r2SCAN run on VW3 in Cmmm, under biaxial strain of +0.8% in the (010) plane finished: a-axis lattice constant = 3.152 angstrom, unit cell dimension b = 4.429 angstrom, cell length c = 8.820 angstrom, density = 16.25 g/cm^3, nearest-neighbor distance averaged over all atoms = 2.679 angstrom, minimum first-shell coordination distance d_min of W = 2.666 angstrom
PBE run on zircon lutetium vanadate, +4.5% axial strain along [001] at fixed cross-section finished: nearest-neighbor distance averaged over all atoms = 1.824 angstrom, minimum first-shell coordination distance d_min of O = 1.732 angstrom, longest center-to-vertex distance in the O coordination polyhedron = 1.732 angstrom
PET-OMAD-S (machine-learned potential) run on MgAg2In in Fm-3m finished: volume = 18.3 Å3/atom
PBE+SOC run on elemental silicon (Si) finished: theoretical minimum direct energy gap = 2.482 eV; vs expt.: smallest direct gap = 3.3 eV (298 K)
PBEsol run on elemental rhodium (Rh) finished: C44 = 212.9 GPa, Poisson's ratio ν_H in the Hill approximation = 0.254, speed of sound (longitudinal, polycrystalline) = 6.482 km s⁻¹, polycrystalline transverse sound velocity = 3.724 km s⁻¹, θ_D from elastic constants = 516.7 K; vs expt.: C44 = 184 GPa (fcc, 300 K), Poisson's ratio = 0.26 (fcc, 293 K), longitudinal speed of sound = 6190 m/s, transverse speed of sound = 3470 m/s, Debye temperature = 512 K (compiled low-temperature limit)
PBE run on CaPd2As2 in I4/mmm finished: density of states N(E) averaged over approximately E_F ± 0.2 eV = 0.391 states/eV per atom
PET-OMat-S (machine-learned potential) run on LuYO3 in P3m1, under biaxial strain of +1% in the (0001) plane finished: volume = 13.3 Å3/atom
MACE-MPA-0+D3(BJ) (machine-learned potential) run on tungsten triselenide (WSe3) in P-421m, under biaxial strain of +0.8% in the (001) plane (remark: doubtful: it relaxed to a cell whose proportions differ from the given one's by over 8%) finished: volume = 29.9 Å3/atom